First-principles data

vdW-DF run on SnSrTe₂ [Cm] finished: mean atomic volume = 38.7 Å³/atom
MACE-MPA-0 (machine-learned potential) run on RuSrTeO₆ [P312], at 10 GPa finished: mean atomic volume = 13.4 Å³/atom
AM05 run on TaGe [P2₁3] finished: mean atomic volume = 16.3 Å³/atom
HSE06 run on Fe₅Mn₃ [R32] finished: mean atomic volume = 14.6 Å³/atom
mBEEF run on WCs₃O₃F₃ [R3] finished: mean atomic volume = 22.4 Å³/atom
PET-OMAD-S (machine-learned potential) run on PtBi₂ [Fm3̄m] finished: mean atomic volume = 26.0 Å³/atom; vs experiment: PtBi2 (Pa-3): volume 25.09 Å³/atom (diffraction)
r²SCAN run on KBiSSe [R3m] finished: mean atomic volume = 28.9 Å³/atom
HSE06+D3(BJ) run on CoS [P4/nmm] (remark: doubtful: it relaxed to a cell whose proportions differ from the given one's by over 8%) finished: mean atomic volume = 14.8 Å³/atom; vs experiment: CoS (P63/mmc): volume 12.66 Å³/atom (diffraction)
PBEsol run on TaNbW2BC [P1] finished: mean atomic volume = 13.2 Å³/atom
MACE-MPA-0 (machine-learned potential) run on Sn₂MgSe₃ [P3̄m1] finished: mean atomic volume = 25.7 Å³/atom
vdW-DF2 run on NiWO4 [P2/c], -1.5% biaxial strain in the (100) plane (remark: not the ground state) finished: mean atomic volume = 11.3 Å³/atom; vs experiment: unstrained NiWO4 (P2/c): volume 10.65 Å³/atom (diffraction)
r2SCAN+rVV10 run on AlB₃As₄ [R3m], at 10 GPa finished: mean atomic volume = 14.6 Å³/atom
TPSS run on HfAl5 [Cmmm], +2% uniaxial strain along [001] finished: mean atomic volume = 16.8 Å³/atom
PBEsol run on Zn₆CdO₇ [R3m] finished: mean atomic volume = 12.3 Å³/atom
PBEsol run on ZnPdMg₂ [Immm] finished: mean atomic volume = 16.2 Å³/atom
PBEsol run on MoLi₃O₃F₃ [R3], at 4.5 GPa finished: mean atomic volume = 9.6 Å³/atom